Within HSE06+D3, LaFCl₂ (space group R3m) (+0.5% strain applied along the [11̄00] axis) (remark: doubtful: two programs disagree under rev-vdW-DF2) is found to have a calculated smallest direct gap of 6.193 eV.
ordered Sr₀.₅Ca₁.₅Si₀.₅Ge₀.₅ (space group Cm) was studied in GGA-PBEsol, where its energy of formation equals -0.56 eV per atom.
NiSi₂P₃ (space group Cm) (Imm2 ordered phase) was studied in r2SCAN meta-GGA, where its lattice constant a equals 6.338 Å, its lattice constant b equals 11.07 Å, its lattice constant c equals 3.508 Å, its density equals 3.366 g/cm³ and its mean distance to the nearest neighbour equals 2.206 Å.
Within HSE06 hybrid DFT, ordered CdGe₀.₅Si₀.₅As₂ (space group I4̄2m) (with the lattice vectors of Cd₂SnSiAs₄) is found to have a density of states within about 0.2 eV of the Fermi level of 0.052 states/eV per atom.
Within r2SCAN meta-GGA, Ac₂SeH₄ (space group R3̄m) is found to have an elastic Debye temperature of 298.2 K.
Within AM05, ScAgSe₂ (space group P3̄m1) is found to have a volume of 21.2 Å³ per atom.
Within HSE06 hybrid DFT, Co₃Si (space group P6₃/mmc) is found to have a volume of 10.0 Å³ per atom.
Within rMGGAC, KNaMnH6 (space group P42/mmc) is found to have a net moment of 0.33 μB per atom.
In3LaAs2 (space group P-3m1) was studied in DFT-LDA, where its energy of formation equals -0.39 eV per atom.
Within DFT-LDA, rhombohedral graphite (C) (space group R-3m) (+0.75% uniaxial strain along [11-20]) is found to have a volume of 8.4 Å³ per atom. When unstrained C (R-3m) is measured, the volume is 8.74 Å³/atom (diffraction).
Si5CSn4 (space group R3m) (+0.5% biaxial strain in the (11-20) plane) was studied in PET-OMAD-S (machine-learned potential), where its energy relative to the unstrained cell equals 0.561 meV/atom and its mean in-plane stress, positive in tension equals 0.736 GPa.
Within r2SCAN meta-GGA, HgIn4P4S (space group R3m) is found to have a hole mass (harmonic mean over directions) of 0.175 m_e.